| crystal | symmetry | case | experiment | theory | result |
|---|---|---|---|---|---|
| GdRh$_4$Sn$_2$Ge$_4$ | #121 | - | - | PBE+U | max. atomic spin moment m$_s$ 6.910 μB |
| KCoF3 | P4/mmm | +1.6% uniaxial strain along [110] | unstrained KCoF3 (P4/mmm): ordered moment = 3.33 μB (powder, for Co, neutron diffraction) | PBEsol | max. atomic spin moment m$_s$ 2.521 μB; strain energy E$_s$ 0.806 meV atom⁻¹; uniaxial normal stress (compression negative) 1.398 GPa |
| Na5MnO4 | Pmn21 | spins alternating (001) planes | - | PW91 | max. atomic spin moment m$_s$ 3.323 μB |
| CdCl2-type NiCl$_2$ | #166 | - | ordered moment = 2.11 μB (CdCl2 type, for Ni) | rev-vdW-DF2 | max. atomic spin moment m$_s$ 1.412 μB |